Calculated properties

Cu3Ga [Pm-3m, cubic] was studied in DFT (PBE) (remark: without LO-TO splitting), where its highest Γ-point phonon frequency equals 216 1/cm.

S [P3121] was studied in DFT-LDA (remark: doubtful: it relaxed to a cell whose proportions differ from the given one's by over 8%), where its electron band mass equals 0.92 m₀.

FIn2P [P4/nmm, tetragonal] was studied in PBE+D3 (remark: doubtful: it includes the strain energy of another functional's geometry), where its formation energy from the elements equals -0.79 eV atom⁻¹.

Within r2SCAN meta-GGA, CrN2W [P3m1, trigonal] (at the lattice parameters of WMoN2) is found to have a density of states within about 0.2 eV of the Fermi energy of 0.226 states/eV per atom, a DOS spin polarization near E_F of 33.43 % and a largest atomic spin magnetic moment of 1.878 μ_B.

Experimentally, MgZn3O4 (alloy, P63mc) has a band gap of 3.83 eV (film, optical absorption). MgZn3O4 [Amm2] (+2% uniaxial strain along [100]) was studied in DFT (PBEsol), where its calculated E_g equals 1.25 eV.

Within DFT (PBE), ordered Ge0.5Si2.5N4 [Pm, monoclinic] (-1.5% isotropic strain within the (001) plane) is found to have an electron band mass of 0.47 m₀.

AlLaNbO6Pb [F-43m, cubic] was studied in r2SCAN meta-GGA, where its density of states within about 0.2 eV of the Fermi energy equals 0.536 states/eV per atom.

MgO4Sn2 [Imma, orthorhombic] was studied in DFT-LDA, where its formation energy from the elements equals -2.09 eV atom⁻¹.

Within mBJ, barium yttrium niobate [Fm-3m, cubic] (remark: doubtful) is found to have an electron band mass of 0.89 m₀.

Experimentally, MoSSe (P3m1) has an optical gap of 1.78 eV (film, 1 layer, 0 K, photoluminescence of the neutral exciton). Within GW (G0W0@PBE), MoSSe [P63mc, hexagonal] (remark: doubtful: the k-points may have missed a band edge, or a crossing of bands) is found to have a calculated E_g of 1.11 eV.

A sheet of InSbTe3 (-1% biaxial strain in its plane) was studied in DFT (PBEsol) (remark: doubtful), where its ionization potential (IP) equals 4.74 eV.

Within r2SCAN meta-GGA, Mg2ZnO3 [P-3m1] is found to have an average volume per atom of 11.1 Å3/atom.

Within MACE-MPA-0 (machine-learned potential), In6PAs4Sb [R3] (-0.5% uniaxial strain along [1-100]) is found to have an average volume per atom of 30.0 Å3/atom.

Hf3SiO8 [C2/m] (+2% biaxial strain in the (010) plane) was studied in DFT (PBE), where its electron band mass equals 0.65 m₀.

Within DFT (PBEsol), Bi2Ga2InP [I-4m2, tetragonal] is found to have a formation energy from the elements of 0.03 eV atom⁻¹.

As measured, RbBr (Fm-3m) has a highest zone-centre phonon of 88 cm⁻¹ (film, far-infrared transmission). Within DFT (PBE), rock-salt rubidium bromide (+1.5% isotropic strain within the (110) plane) (remark: without LO-TO splitting) is found to have a highest Γ-point phonon frequency of 77 1/cm.